lanthanum copper oxysulfide (space group P4/nmm), uniaxial strain ∥ [110]: -1.5% / DFT (PBEsol) / volume per atom 16.2 Å³/atom [expt.: unstrained LaCuOS (P4/nmm): volume 17.00 Å³/atom (diffraction)]
germanium, two-dimensional structure / DFT (PBEsol) / density of states within about 0.2 eV of the Fermi energy 0.124 states/eV per atom / mean in-plane stiffness (2D Young's modulus) 53.93 N/m